Simulation summary

At the WC level, Ti3Co3Ge2Si in P-6 (ε_biax = +0.75% in the (10-10) plane) shows a DOS within ~0.2 eV of E_F of 0.768 states/eV per atom.
According to SCAN, MoO3-II in P21/m (remark: doubtful: it includes the strain energy of another functional's geometry) has an energy relative to the Cmcm phase of -21.28 meV per atom.
According to Buckingham (force field), rutile TiO2 (ε_biax = -0.5% in the (001) plane) has an atomic volume of 10 Å³ per atom. In the lab, unstrained TiO2 (P42/mnm) shows a volume of 10.39 Å³/atom (diffraction).
According to SevenNet-l3i5 (machine-learned potential), Ta2O5 in Pmm2 (ε_biax = +0.8% in the (001) plane) (remark: doubtful) has an atomic volume of 13 Å³ per atom. In experiments on unstrained Ta2O5 (Pmmm), the volume is 12.73 Å³/atom (diffraction).
At the mBJ level, In3BN4 in Pm shows a computed energy band gap of 1.1 eV.
At the GGA-PBE level, WMoSiN in Pmm2 (+1% uniaxial strain along [010]) shows a lattice constant a of 2.804 Å, a cell length b of 3.019 Å, a c-axis lattice parameter of 6.151 Å, a calculated density of 10.27 g/cm3, an average nearest-neighbor distance of 2.279 Å and a distance from molybdenum to the closest atom in its first coordination shell of 2.190 Å.
At the PBE+D3(BJ) level, VPtS4 in P2/m (at p = 2 GPa) shows a total magnetic moment per atom of 0.2 μ_B/atom.
At the PET-OMat-S (machine-learned potential) level, AlFeCo2 in P4/mmm (remark: without LO-TO splitting) shows a highest Γ-point phonon frequency of 363 cm-1.
According to GGA-PBEsol, Pt3PdSi4 in Pm (+0.75% uniaxial strain along [100]) has an atomic volume of 15 Å³ per atom.
According to PET-OMat-S (machine-learned potential), zinc-blende GaAs in F-43m (remark: without LO-TO splitting) has a highest Γ-point phonon frequency of 252 cm-1. Experimentally, it has a highest zone-centre phonon of 269.1 cm⁻¹ (polycrystal, 295 K, micro-Raman).
At the HSE06@PBE level, an ultrathin sheet of ordered Cd0.5Zn0.5Cl2 shows a computed energy band gap of 5.3 eV.
According to GGA-PBEsol, BaFe2S4 in P6322 has a calculated density of 3.694 g/cm3, an average nearest-neighbor distance of 2.310 Å, a lattice constant a of 5.982 Å, a c-axis lattice parameter of 10.94 Å and a mean bond length between the S site and its 2 nearest neighbours of 2.152 Å.
At the PET-OMat-S (machine-learned potential) level, tetragonal LaVO4 in I41/amd (-1% biaxial strain in the (100) plane) shows an atomic volume of 15 Å³ per atom. Experiment gives unstrained LaVO4 (P21/c) a volume of 13.91 Å³/atom (diffraction).
According to PBE+D3, Si2CO6 in C2 (remark: doubtful: it includes the strain energy of another functional's geometry) has an E_f of -2.2 eV atom⁻¹.
At the GGA-PBE level, ordered W0.5Mo0.5N in P-3m1 shows a DOS within ~0.2 eV of E_F of 0.441 states/eV per atom and a ⟨v_F⟩ of 7.306 10⁵ m/s.
According to GGA-PBEsol, Zn2STe in R3m (+0.8% biaxial strain in the (0001) plane) has a lowest q = 0 optical phonon frequency ν_opt (minus sign if imaginary) of 49.08 cm-1.
According to GGA-PBE, ordered InSb0.5P0.5 in P-4m2 (constrained to the In2AsP lattice) has an average nearest-neighbor distance of 2.587 Å and a mean bond length between the Sb site and its 4 nearest neighbours of 2.726 Å.
According to rev-vdW-DF2, TaMoSe4 in P-6m2 (uniaxially strained by +0.8% along [11-20]) has an atomic volume of 21 Å³ per atom.
According to r²SCAN, LiAg2Ge in Fm-3m has an atomic volume of 16 Å³ per atom. When it is measured, the volume is 15.82 Å³/atom (diffraction).
According to PW91, a sheet of C (-0.5% uniaxial strain in its plane, at right angles to a shortest lattice vector) (remark: doubtful: the k-mesh, or the interpolation on it, may be too coarse; without LO-TO splitting) has a highest Γ-point phonon frequency of 1614 cm-1.
At the Stillinger-Weber (force field) level, ordered ZnSe0.5Te0.5 in P3m1 shows an atomic volume of 26 Å³ per atom.
According to SevenNet-l3i5 (machine-learned potential), ordered W0.75Mo0.25O3 in P4 (uniaxially strained by -2% along [001]) has an atomic volume of 14 Å³ per atom.
According to r²SCAN, ordered Hf0.5Ti1.5N in Pmn21 (ε_biax = +1.2% in the (001) plane) has a DOS within ~0.4 eV of E_F of 0.478 states/eV per atom, an elastic strain energy of 3.784 meV per atom and a direction-averaged in-plane stress σ_ip (positive for tension) of 3.909 GPa.
At the MACE-MPA-0 (machine-learned potential) level, PtSi in Pm-3m (constrained to the CoSi lattice) shows an elastic stiffness c11 of 631.2 GPa, an elastic stiffness c12 of 640.3 GPa and an elastic stiffness c44 of 189.9 GPa.